Mo₂WNbC₂ (P2₁) was studied in DFT-r2SCAN, where its lattice constant a equals 5.244 angstrom, its b-axis lattice constant equals 4.785 angstrom and its c-axis lattice parameter equals 6.106 angstrom. Within DFT-r2SCAN, ZrNi8Zn3 (P3m1) is found to have a lattice constant a of 4.703 angstrom and a c-axis lattice parameter of 7.655 angstrom. Within DFT-HSE06, Ag₂K₂GeSe₄ (Fddd) is found to have a lattice constant a of 6.687 angstrom, a b-axis lattice constant of 14.10 angstrom, a c-axis lattice parameter of 22.00 angstrom, a calculated density of 4.370 g/cm3, a nearest-neighbor distance averaged over all atoms of 2.629 angstrom and a shortest interatomic contact of 2.370 angstrom. Experimentally, it has a = 6.613, b = 13.776, c = 21.822 Å (on the paper's own axes). Experimentally, Ag2K2GeSe4 (orthorhombic) has a density of 4.56 g/cm³ (X-ray density). Within DFT-r2SCAN, IrRu₃ (Imm2) is found to have a lattice constant a of 2.717 angstrom, a b-axis lattice constant of 8.589 angstrom, a c-axis lattice parameter of 4.705 angstrom, a calculated density of 14.98 g/cm3, a nearest-neighbor distance averaged over all atoms of 2.656 angstrom and a shortest interatomic contact of 2.655 angstrom. Au₂BaSi (I4₁/amd) was studied in DFT-r2SCAN, where its lattice constant a equals 5.333 angstrom, its c-axis lattice parameter equals 16.25 angstrom, its calculated density equals 8.040 g/cm3, its nearest-neighbor distance averaged over all atoms equals 2.724 angstrom and its shortest interatomic contact equals 2.430 angstrom. Within DFT-HSE06, P at the Ni position (PNi) in monoclinic WNiO₄ (substitution level 1/4) (remark: not the ground state) is found to have a lattice constant a of 4.676 angstrom, a b-axis lattice constant of 5.660 angstrom, a c-axis lattice parameter of 5.049 angstrom, an average distance from the impurity site to the 6 nearest atoms of 2.137 angstrom and a volumetric strain based on volume per atom of 3.861 %. Within DFT-r2SCAN, AlAg₂Ti₃ (P4/mmm) is found to have a lattice constant a of 2.856 angstrom, a c-axis lattice parameter of 12.32 angstrom, a calculated density of 6.385 g/cm3, a nearest-neighbor distance averaged over all atoms of 2.838 angstrom and an average distance from Ag to its 13 nearest neighbors of 2.981 angstrom. As at the Te position (AsTe) (next to 1 In and 2 Sc) in InScTe₃ (Cc) (substitution level 1/18) was studied in r2SCAN+rVV10, where its lattice constant a equals 4.257 angstrom, its b-axis lattice constant equals 21.60 angstrom, its c-axis lattice parameter equals 7.062 angstrom, its average distance from the impurity site to the 3 nearest atoms equals 2.623 angstrom and its volumetric strain based on volume per atom equals -1.658 %. Ga₈TeSe₃S₄ (Pm) was studied in r2SCAN+D3(BJ), where its lattice constant a equals 6.412 angstrom, its b-axis lattice constant equals 3.712 angstrom and its c-axis lattice parameter equals 15.95 angstrom. Within DFT-r2SCAN, NiBiF₆ (R-3) is found to have a lattice constant a of 5.288 angstrom and a c-axis lattice parameter of 14.35 angstrom. Cl substituting for Se (site 1 of 3) in MgCu2SiSe4 (Pmn21) (1 in 16) was studied in DFT-r2SCAN, where its lattice constant a equals 7.906 angstrom, its b-axis lattice constant equals 6.909 angstrom, its c-axis lattice parameter equals 6.503 angstrom, its average distance from the impurity site to the 4 nearest atoms equals 2.586 angstrom and its volumetric strain based on volume per atom equals 1.060 %. Ce at the Ti position (CeTi) in epsilon-Ti₂N (25% Ce doping) was studied in DFT-r2SCAN, where its lattice constant a equals 5.270 angstrom, its c-axis lattice parameter equals 3.109 angstrom, its average distance from the impurity site to the 3 nearest atoms equals 2.521 angstrom and its volumetric strain based on volume per atom equals 16.25 %. Within DFT-r2SCAN, Y6Ga2Al (P-62m) is found to have a lattice constant a of 7.943 angstrom, a c-axis lattice parameter of 4.434 angstrom, a calculated density of 4.797 g/cm3, a nearest-neighbor distance averaged over all atoms of 3.052 angstrom and a shortest interatomic contact of 2.943 angstrom. TaNb5As2P4 (Cm) was studied in DFT-r2SCAN, where its lattice constant a equals 12.02 angstrom, its b-axis lattice constant equals 3.376 angstrom and its c-axis lattice parameter equals 10.14 angstrom. Within DFT-r2SCAN, PdBa₂O₂F₂ (I4/mmm) is found to have a lattice constant a of 4.158 angstrom and a c-axis lattice parameter of 14.02 angstrom. When PdBa2O2F2 (I4/mmm) is measured, a = 4.14, c = 14.046 Å (powder X-ray diffraction). Within DFT-r2SCAN, Si at the Ga position (SiGa) (next to 2 As and 2 Sb) in Al₂Ga₂AsSb₃ (Pmm2) (substitution level 1/8) is found to have a lattice constant a of 4.324 angstrom, a b-axis lattice constant of 8.502 angstrom, a c-axis lattice parameter of 5.989 angstrom, an average distance from the impurity site to the 4 nearest atoms of 2.556 angstrom and a volumetric strain based on volume per atom of 0.131 %.